Task: estimate the optB88-vdW result for ScInN2 (R-3m).
Answer: computed band gap 1.9 eV

Q: What does PBEsol give for a two-dimensional (2D) nanosheet of MoSe2?
A: The electron affinity is 3.8 eV.

Q: What does rSCAN give for a (110)-oriented zinc-blende MgTe surface (16.1 Å slab) (remark: doubtful: it includes the strain energy of another functional's geometry)?
A: The surface energy is 0.4 J/m².

In experiments on bulk InTe (tetragonal TlSe-type, I4/mcm), the band gap is 0.4 eV (77 K, scanning tunnelling spectroscopy).
Q: What does HSEsol give for a (100)-oriented TlSe-type InTe surface (8.6 Å slab)?
A: The computed band gap is 1.0 eV.

Task: estimate the rev-vdW-DF2 result for RuFeCl6 (R3).
Answer: magnetic moment 0.5 μB per atom

Task: estimate the PBEsol result for the (010) surface of SnSiO4 (P21/c) (6.8 Å film).
Answer: surface energy 1.1 J/m²

In the lab, InSe (P63/mmc) shows a band gap of 1.34 eV (as the energy of the lowest free exciton, at 17 K, by optical absorption, on a single crystal).
Task: estimate the HSE06+D3(BJ)-ATM result for a two-dimensional (2D) nanosheet of β-InSe (3-layer).
Answer: computed band gap 1.6 eV

Task: estimate the LDA result for ordered Sn0.5Si0.25Ge0.25O2 (P1) (remark: doubtful: it includes the strain energy of another functional's geometry).
Answer: formation energy -1.9 eV per atom

Q: What does LDA give for a (010)-oriented ordered W0.25Mo0.75 surface (Immm) (6.7 Å slab)?
A: The work function is 5.0 eV.

In experiments on SnSSe (alloy, P-3m1), the band gap is 1.59 eV (nanostructure, diffuse reflectance).
Task: estimate the HSE06@PBE result for a two-dimensional (2D) nanosheet of SnSSe (Cm) (2-layer).
Answer: computed band gap 1.5 eV

Q: What does r²SCAN+D3(BJ)-ATM give for YScNb2O8 (P2)?
A: The formation energy is -3.4 eV per atom.

Task: estimate the r2SCAN result for a (10-10)-oriented Au5CuSn6 surface (P-3m1) (7.5 Å slab).
Answer: work function 4.3 eV

Task: estimate the PBE result for a (11-20)-oriented Ga2PBi surface (R3m) (6.3 Å slab).
Answer: mean distance to the nearest neighbour 2.485 Å, distance between the film's outermost nuclei 5.099 Å and shortest distance between two atoms 2.363 Å

Q: What does PBEsol give for a (11-20)-oriented ordered HgS0.5Se0.5 surface (P3m1) (6.4 Å slab)?
A: The mean distance to the nearest neighbour is 2.521 Å, the distance between the film's outermost nuclei is 4.668 Å and the shortest distance between two atoms is 2.450 Å.

As measured, bulk Sb2Te3 (R-3m) has a band gap of 0.3 eV (300 K).
Task: estimate the LDA result for a two-dimensional (2D) nanosheet of Sb2Te3 (R-3m) (3-layer).
Answer: computed band gap 0.2 eV

Q: What does PBE0 give for In9Al2GaTe3Se9 (P31m) (remark: doubtful: it includes the strain energy of another functional's geometry)?
A: The energy of mixing from In3GaTeSe3 and In3AlTeSe3 in the P3m1 structure is -0.619 meV/atom.